Compound	Space group	Case	Theory	Remark	Result	measured
TiO2	No. 180	-	PBEsol	-	ρ 2.243 g cm⁻³; mean nearest-neighbour distance 1.808 Å; a-axis lattice constant 5.713 Å; c-axis length 6.275 Å; average distance from the Ti site to its 4 nearest neighbors 1.808 Å	TiO2 (rutile, P42/mnm): density 4.17 g/cm³ (given as specific gravity)
SrZrTe6	-	ultrathin sheet, isotropic in-plane strain of +1.2%	PBEsol	doubtful	E_vac − EF 4.42 eV	-
SnSiO4	Pc	+4.5% biaxial strain in the (001) plane	r2SCAN	-	a-axis lattice constant 5.472 Å; lattice parameter b 5.542 Å; c-axis length 9.078 Å; ρ 3.180 g cm⁻³; mean nearest-neighbour distance 1.677 Å; shortest center-to-vertex distance in the O coordination polyhedron 1.624 Å	-
Nb2MoN3	No. 187	[1-100] axis strained uniaxially by +1.5%	r2SCAN	-	calculated electronic band gap 0.00 eV	-
Al3P2As	No. 156	-	PBE	-	static εr 10.8	-
Fe2Co2Pd3Ni	P2/m	-	r2SCAN	-	D(E) averaged from about 0.2 eV below to about 0.2 eV above EF 0.656 states/eV per atom; spin polarization near EF -60.57 %; largest local magnetic moment (spin contribution) 3.214 Bohr magnetons	-
MoFeB	No. 69	+1% biaxial strain parallel to (001)	PBE	-	volume per atom 11.0 A^3/atom	-
Ba2LaCu3O7	Pmmm	+3% uniaxial strain along [001]	PBEsol	-	longest La bond length in the first coordination shell 2.502 Å	-
TiVO4	No. 65	-	MACE-MPA-0 (machine-learned potential)	-	volume per atom 10.6 A^3/atom	-
AlGaAs2	Cm	-	PBEsol	-	ρ 4.488 g cm⁻³; mean nearest-neighbour distance 2.452 Å; a-axis lattice constant 14.88 Å; lattice parameter b 4.001 Å; c-axis length 9.556 Å; conventional unit cell angle β 105.8 deg	-
GaAl3As2Sb2	No. 156	-	PBE	-	formation energy per atom -0.26 eV atom⁻¹	-
KFeHf2O6	No. 47	-	PBEsol	-	ρ 6.512 g cm⁻³; mean nearest-neighbour distance 2.031 Å; a-axis lattice constant 4.014 Å; lattice parameter b 4.037 Å; c-axis length 8.622 Å; average distance from the Fe site to its 12 nearest neighbors 2.882 Å	-
B2NP	No. 156	-	SevenNet-l3i5 (machine-learned potential)	doubtful: it relaxed to a cell whose proportions differ from the given one's by over 8%	VRH shear modulus G 138.9 GPa; E_Hill 352.8 GPa; elastic constant C11 397.2 GPa; elastic constant C12 162.0 GPa; elastic constant C13 139.7 GPa; elastic constant C33 667.5 GPa	-
GeBi2SeTe3	-	ultrathin sheet	rev-vdW-DF2	-	calculated electronic band gap 0.62 eV	-
HfSeTe	P-6m2	-	PBEsol	-	D(E) averaged from about 0.2 eV below to about 0.2 eV above EF 0.352 states/eV per atom	-
Zn3PSb	P3m1	at 2 GPa	PBEsol	-	D(E) averaged from about 0.2 eV below to about 0.2 eV above EF 0.290 states/eV per atom	-
ordered PbS0.5Se0.5	No. 38	-	LDA	-	calculated lowest direct band-gap energy E_dir 0.856 eV	PbS0.5Se0.5 (alloy, Fm-3m): band gap 0.33 eV (300 K)
GeSi2O6	No. 21	[001] axis strained uniaxially by +1%	PBEsol	-	volume per atom 14.7 A^3/atom	-
BiSBr	-	ultrathin sheet, isotropic in-plane strain of +1.5%	PBE	-	frequency of the lowest Γ-point optical mode (negative values denote imaginary frequencies) -55.62 cm-1	-
SnSSe	P3m1	on the lattice of GeSSe	PET-MAD-S 1.6+D3(BJ) (machine-learned potential)	-	elastic constant C44 13.55 GPa	-
ordered PbSe0.5Te0.5	No. 123	-	PBEsol	-	volume per atom 30.9 A^3/atom	-
ordered Sn0.25Ge0.75O2	No. 12	-	SevenNet-l3i5 (machine-learned potential)	-	volume per atom 10.4 A^3/atom	-
Sr2HfTiO6	No. 38	Amm2 starting geometry	PBEsol	-	conduction-band effective mass 2.92 mₑ	-
Ni2ZnGe	Fm-3m	at 1.5 GPa	r2SCAN	-	volume per atom 11.7 A^3/atom	-